At the r2SCAN+rVV10 level, HgSO$_{4}$·H$_{2}$O [Pna2$_{1}$, #33] shows an elastic shear modulus of 18 GPa and an elastic modulus of 49 GPa.

At the derived from diffusion Monte Carlo on cohesion (with LDA's fixed nodes) and from the RPA on formation and cohesion (on r2SCAN's orbitals) level, Ca(OH)2 [P21/c] shows an amount by which the random phase approximation underestimates the cohesive energy of 0.19 eV atom⁻¹.

According to r²SCAN, β-BaB$_{4}$O$_{7}$ has a formation energy per atom of -2.81 eV atom⁻¹.

At the r2SCAN+U level, Cr$_{2}$F$_{5}$ [C2/c, #15] (remark: not an altermagnet) shows a maximum spin polarization of the current over all directions of 0.00 %, a maximum altermagnetic splitting ΔE$_{max}$ of 0.00 eV and a mean altermagnetic band splitting of 0.000 eV.

According to the Wannier-Mott model (on r2SCAN's masses and permittivity), Ag$_{2}$CdSiSeS$_{3}$ [Cm, #8] has a Wannier-Mott exciton binding energy of 0.051 eV and an effective Bohr radius of the Mott-Wannier exciton of 23.1 Å.

According to r²SCAN, YBO3 [Cmcm] has a volume per atom of 10.9 Å³/atom. In experiments on YBO3 (Cmcm), the volume is 10.89 Å³/atom (diffraction).

At the first-order quasi-harmonic phonons in HSE06 (with r2SCAN's k-mesh correction) level, Ca$_{2}$SiS$_{4}$ [Pnma, #62] shows a quasi-harmonic atomic volume at room temperature (HSE06) of 25.18 Å³/atom and a fraction of the positive contribution to thermal expansion canceled by modes with negative Grüneisen parameters at room temperature (HSE06) of 9 %.

At the r²SCAN level, TbNiGa [Pnma] shows a density ρ of 8.95 g cm⁻³, an energy relative to the most stable decomposition products of -31 meV atom⁻¹ and a density of states at the Fermi energy of 0.59 per eV per atom.